Calculated properties

Calculations on the (0 0 1) facet of NiBi₂ (C2/m) (21.8 Å thin film) with DFT-PBE yield a work function of 4.00 eV.
Calculations on the (0 1 0) facet of PtPdGeSi (Pmc2₁) (6.1 Å thin film) with DFT-r2SCAN yield a work function of 4.27 eV.
Calculations on the (111) surface of LuPd3 (Pm-3m) (6.9 Å film) with rev-vdW-DF2 yield a work function of 4.43 eV.
Calculations on the (1 1 0) facet of B2 NiMn (16.3 Å thin film) with WC yield a work function of 4.49 eV.
With DFT (LDA), we obtain for the (110) surface of CoNiGeSi (Pmm2) (6.7 Å film) a work function of 4.82 eV.
With DFT-PBEsol, we obtain for the (1 1 0) facet of Fe₂CoPd (P4/mmm) (5.7 Å thin film) a work function of 4.86 eV.
Calculations on the (110) surface of CrB4 (Immm) (4.9 Å film) with DFT-PBEsol yield a work function of 5.28 eV.
Calculations on the (100) surface of TaNbN2 (Imm2) (7.3 Å film) with DFT-PBE yield a work function of 3.79 eV.
With DFT-PBEsol, we obtain for the (1 1 0) facet of cubic TaC (14.1 Å thin film) a work function of 4.17 eV. Experimentally, TaC (Fm-3m) has a work function of 3.7 eV (approximate, in vacuum).
With DFT-PBEsol, we obtain for the (11-20) facet of AlB2-type CaGa₂ (10.8 Å thin film) a work function of 4.03 eV.
With DFT-PBEsol, we obtain for the (1 0 0) facet of TiMoC (I-4m2) (4.2 Å thin film) a work function of 3.99 eV.
With WC, we obtain for the (1 0 0) facet of TaWN₂ (Pmn2₁) (9.2 Å thin film) a work function of 3.66 eV.
With rSCAN, we obtain for the (1 1 0) facet of WGeSi (I4mm) (11.5 Å thin film) a work function of 4.38 eV.
With DFT-PBE, we obtain for the (0 0 1) facet of rock-salt YAs (Fm-3m) (17.5 Å thin film) a work function of 4.07 eV.
With DFT-PBE, we obtain for the (10-10) facet of Ta₂VC₃ (P-3m1) (8.1 Å thin film) a work function of 4.17 eV.
With optB88-vdW, we obtain for the (1 1 0) facet of Ru₂PtNi (Pmmm) (8.7 Å thin film) a work function of 5.34 eV.
With DFT-PBEsol, we obtain for the (1 1 0) facet of HfTiNbN₃ (I4mm) (6.6 Å thin film) a work function of 2.73 eV.
With DFT-r2SCAN, we obtain for a (010) film of WZrSi2 (about 10 Å thick (on the ordered crystal's own axes), with V for the outermost Zr) (remark: doubtful) a work function of 4.31 eV.
With DFT-PBEsol, we obtain for the (110) surface of LiZn (Pm-3m) (4.3 Å film) a work function of 3.01 eV.
With DFT-PBEsol, we obtain for the (110) surface of TiMnZnPb (Pmm2) (7.1 Å film) (remark: doubtful) a work function of 4.19 eV.
With DFT (LDA), we obtain for the (1 0 0) facet of Sc₂Ni₂Sn (P4/mbm) (7.0 Å thin film) a work function of 3.72 eV.
Calculations on the (0 1 0) facet of TaNbSb₂ (Imm2) (9.3 Å thin film) with DFT-PBEsol yield a work function of 4.63 eV.
Calculations on the (11-20) surface of NiPt (R-3m) (8.0 Å film) with revPBE yield a work function of 4.42 eV.
With DFT-r2SCAN, we obtain for In substituting for Pt in a sheet of PtTe2 (25% In) a work function of 5.04 eV.
With DFT (LDA), we obtain for the (0 1 0) facet of Pb₄SnSe₅ (R-3m) (6.4 Å thin film) a work function of 4.34 eV.
With BLYP, we obtain for the (0 1 0) facet of WTiSi₂ (P-6m2) (8.9 Å thin film) a work function of 3.57 eV.
With DFT (LDA), we obtain for the (0 1 0) facet of LiMg₂Sn (Cm) (8.1 Å thin film) a work function of 3.76 eV.
Calculations on the (1 0 0) facet of Co₂NiSi₆ (Immm) (3.8 Å thin film) with BLYP yield a work function of 4.17 eV.
With DFT-PBEsol, we obtain for the (1 1 1) facet of Cu (16.4 Å thin film) a work function of 4.94 eV. In experiments on the (111) surface of Cu (Fm-3m), the work function is 4.95 eV (fcc, (111) face).
Calculations on a 2D form of CoPI (Pca2₁) (layer count 2) with DFT (LDA) yield a work function of 5.09 eV.
With DFT-PBEsol, we obtain for the (1 1 0) facet of TaNbC₂ (P4/mmm) (6.7 Å thin film) a work function of 3.57 eV.
Calculations on a film, in (11-20) orientation, of MgAl₂ (film thickness ~7 Å, {110}-oriented with respect to the parent cubic axes, Cd in place of the outermost Al) with PW91 yield a work function of 3.69 eV.